First-principles data

Pd2PbSb (P-6m2); DFT-r2SCAN; volume: 21.2 Å3/atom
monoclinic ordered ZrI1.25Br0.75 (Pm, No. 6); HSEsol; volume: 30.1 Å3/atom
rhombohedral NbRbN2 (R-3m, No. 166); DFT-PBE; volume: 14.8 Å3/atom
hexagonal CrV2P3 (P6322, No. 182); DFT-PBEsol; volume: 12.5 Å3/atom
rhombohedral BiAg2SbS4 (R-3m, No. 166); DFT-r2SCAN; volume: 21.8 Å3/atom
orthorhombic VLiN2 (Fdd2, No. 43); r2SCAN+rVV10; volume: 8.8 Å3/atom
orthorhombic KAgCO3F (Ima2, No. 46); DFT-r2SCAN; volume: 14.5 Å3/atom
CrN (P63/mmc), no spin; DFT-PBE; volume: 8.1 Å3/atom; vs observed: CrN (Fm-3m): volume = 8.92 Å³/atom (diffraction)
rhombohedral HfSeS (R-3m, No. 166); r2SCAN+rVV10; volume: 24.3 Å3/atom
BaSeO4 (Pnma); r2SCANh; volume: 15.8 Å3/atom; vs observed: volume = 15.65 Å³/atom (diffraction)
trigonal Ag2BaS2 (P-3m1, No. 164); r2SCAN+rVV10; volume: 23.6 Å3/atom; vs observed: volume = 23.97 Å³/atom (diffraction)
rhombohedral H4Si6CO12 (R-3m, No. 166); r2SCAN+rVV10; volume: 17.2 Å3/atom